## Ge₂Sc₂Se₅ (P3̄m1)
LDA results
hole mass (harmonic mean over directions): 0.652 m_e
shear modulus (Hill average): 25.60 GPa
Young's modulus (Hill average): 64.66 GPa
elastic constant C11: 109.7 GPa
elastic constant C12: 28.77 GPa

## zirconium(IV) selenide (ZrSe₂) (Fm3̄m)
GGA-PBEsol results
remark: doubtful
density of states within about 0.2 eV of the Fermi level: 0.498 states/eV per atom

## FeMoAs2 (Pmn21), -4.5% biaxial strain in the (100) plane
r²SCAN results
net magnetic moment: 0.55 μB per atom

## Al₂Cu₂Li (P4/nmm)
SevenNet-l3i5 (machine-learned potential) results
formation energy: -0.09 eV per atom

## Li2FeO2 (P-3m1)
vdW-DF results
net magnetic moment: 0.80 μB per atom

## Li2AgBi (Fm-3m)
GGA-PBEsol results
bulk modulus: 46 GPa

## SSeZr, 2D sheet
HSE results
remark: doubtful
electron affinity: 4.87 eV

## AuInSn₃ (Cc), uniaxially strained by -1% along [001]
PET-OMat-S (machine-learned potential) results
volume: 26.1 Å³ per atom

## lanthanum oxyselenide (La₂O₂Se) (P3̄m1)
GGA-PBEsol results
volume: 20.5 Å³ per atom
measured: volume 20.44 Å³/atom (diffraction)

## CGe₁₅ (Amm2)
GFN1-xTB (tight binding) results
volume: 22.7 Å³ per atom

## ordered TiSi₀.₅Ge₁.₅ (C2), uniaxially strained by -1% along [001]
r²SCAN results
density of states within about 0.2 eV of the Fermi level: 0.329 states/eV per atom
energy relative to the unstrained cell: 1.374 meV/atom
uniaxial stress, positive in tension: -2.800 GPa

## Ti3Pt3GeSi2 (P-6), +2.25% shear strain between [1-100] and [0001]
GGA-PBE results
mean distance to the nearest neighbour: 2.515 Å
shortest distance from Ge to its first shell of neighbours: 2.506 Å
longest distance from Ge to its first shell of neighbours: 2.770 Å

## Cd2Zn3Te5 (R3m)
GGA-PBEsol results
density: 5.787 g/cm³
mean distance to the nearest neighbour: 2.666 Å
lattice constant a: 4.398 Å
lattice constant c: 54.42 Å
mean distance from the Te site to its 4 nearest neighbours: 2.705 Å

## C15b Cu₄MgSn, uniaxially strained by +2% along [110]
GGA-PBEsol results
volume: 14.2 Å³ per atom

## laitakarite (Bi4Se3) (R-3m), +3% biaxial strain in the (11-20) plane, other dimensions held
PET-OMat-S+D3(BJ) (machine-learned potential) results
energy relative to the unstrained cell: 14.65 meV/atom
mean in-plane stress, positive in tension: 2.388 GPa

## Ag2Mn3BiO8 (R-3m)
PBE+U results
volume: 12.9 Å³ per atom

## AlCl₂P₂Sb (P2/m)
LAK results
volume: 23.2 Å³ per atom

## strontium tin oxide (SrSnO₃) (P4/mbm), +1.6% biaxial strain in (001), no Poisson relaxation
rigid-ion Morse (force field) results
energy relative to the unstrained cell: 6.844 meV/atom
mean in-plane stress, positive in tension: 4.906 GPa

## L11 NiCu (R-3m)
WC results
volume: 10.7 Å³ per atom

## zinc-blende carborundum, +2.4% shear deformation between [001] and [110]
PBE+D4 results
hole mass (harmonic mean over directions): 0.525 m_e
energy relative to the unstrained cell: 4.696 meV/atom
shear stress: 6.098 GPa
measured: unstrained SiC (3C, F-43m): hole mass 0.45 m_e

## CuPt-ordered Ga2PAs (R3m), +1.5% biaxial strain in the (11-20) plane
GGA-PBEsol results
lowest optical phonon at the zone centre (negative if imaginary): 69.20 cm⁻¹

## NNaSn (P6₃mc), uniaxially strained by -1% along [0001]
GGA-PBEsol results
calculated smallest direct gap: 1.366 eV

## O₆Pb₂SnTi (Fm3̄m), at 3 GPa
GGA-PBEsol results
mean electron effective mass: 0.28 electron masses

## InGaSe2 (P-6m2)
LDA results
mean electron effective mass: 0.07 electron masses